Computed values

PET-OMat-S (machine-learned potential) gives RuCoNiSi6 (P3m1) a heat of formation of -0.37 eV per atom.
HSE03 predicts that Ce2NbVO8 (I-4) has a magnetic moment of 0.17 μ_B/atom.
PBE predicts that chromium manganese telluride (CrMnTe2) (P-3m1) has a magnetic moment of 1.77 μ_B/atom.
GW (G₀W₀@PBEsol) predicts that GaBP2 (P3m1) (+2% biaxial strain in the (0001) plane, other dimensions held) has a calculated band gap of 1.16 eV.
WC predicts that bcc sodium (at 2 GPa) has a calculated band gap of 0.00 eV. Experiment gives Na (bcc, Im-3m) at ambient pressure a band gap of 0 eV (a metal, no gap).
MACE-MPA-0 (machine-learned potential) predicts that intermetallic WNb2Mo3Co7 (R3m) (-0.75% biaxial strain in the (11-20) plane) has a volume per atom of 13.0 A^3/atom.
PBE gives Be3HgS3Se (P3m1) an elastic constant C13 of 38.50 GPa, an elastic constant C33 of 182.8 GPa and an elastic constant C44 of 36.61 GPa.
LDA gives Be2BiI (P3m1) (remark: without LO-TO splitting) a highest Γ-point phonon frequency of 502 cm^-1.
PET-OMAD-S (machine-learned potential) gives silver niobate (C2/c) a volume per atom of 15.7 A^3/atom. Measurements on AgNbO3 (Pbcm) find a volume of 12.15 Å³/atom (292 K, diffraction).
PBE+U predicts that Rb2VMo3O12 (C2) has a largest atomic spin magnetic moment of 0.980 μ_B.
HSE06@PBE gives ordered Mg0.5Zn0.5O (R3m) (-0.75% biaxial strain in the (10-10) plane) a calculated band gap of 3.46 eV. Measurements on Mg0.5Zn0.5O (alloy) find a band gap of 4.5 eV (film).
HSE06@PBE gives indium gallium phosphide (In2GaP3) (Imm2) (-0.75% uniaxial strain along [100]) a calculated smallest valence-to-conduction band gap at the same k-point of 1.767 eV.